First-principles data

| Compound | Space group | Case | Functional | Remark | Result | observed |
|---|---|---|---|---|---|---|
| Bi2 Fe1 O6 Ru1 | R3 | +2.4% (0001) biaxial strain | GGA-PBE | not the ground state; doubtful | spin polarisation near the Fermi level 30.39 % | - |
| Fe6 Ni1 Pt1 | P4/mmm | -2.25% (110) biaxial strain | SCAN | - | magnetic moment 2.27 μB per atom | - |
| Mo1 S1 Se1 | P-6m2 | uniaxial [0001] strain of +0.5% | GFN1-xTB (tight binding) | doubtful: it relaxed to a cell whose proportions differ from the given one's by over 8% | lowest optical phonon at the zone centre (negative if imaginary) 18.68 cm⁻¹ | - |
| rhombohedral graphite (C) | R-3m | started as C2/m | r2SCAN+rVV10 | - | energy relative to the P63/mmc structure 0.22 meV/atom | - |
| Pb2HfTiO6 | P4mm | +0.5% uniaxial strain along [001] | GGA-PBEsol | - | volume 13.3 Å³ per atom | - |
| CdBi4Te7 | P-3m1 | at 4 GPa | LDA | doubtful: the gap is so narrow that the bands may be crossed or inverted | calculated smallest direct gap 0.226 eV | - |
| Se6 Sn2 V1 | P-3m1 | - | r2SCAN+rVV10 | - | magnetic moment 0.13 μB per atom | - |
| InAlSb2 | R3m | +1.5% biaxial strain in the (0001) plane, other dimensions held | HSE06@PBE | - | calculated smallest direct gap 0.882 eV | - |
| zinc-blende Si<sub>0.5</sub>Ge<sub>0.5</sub> | - | - | LDA | - | shear modulus (Hill average) 62.49 GPa; Young's modulus (Hill average) 150.8 GPa; elastic constant C11 148.8 GPa; elastic constant C12 54.35 GPa; elastic constant C44 75.38 GPa | - |
| m-HfO<sub>2</sub> | - | -0.5% (100) biaxial strain | GGA-PBEsol | - | volume 11.3 Å³ per atom | unstrained HfO2 (P21/c): volume = 11.53 Å³/atom (diffraction) |
| rock-salt NaF | - | - | GGA-PBE | - | static dielectric constant 5.4 | static permittivity = 5.05 (tabulated) |
| C2 Ga1 V1 | Cm | - | PET-OMAD-S (machine-learned potential) | - | volume 11.9 Å³ per atom | - |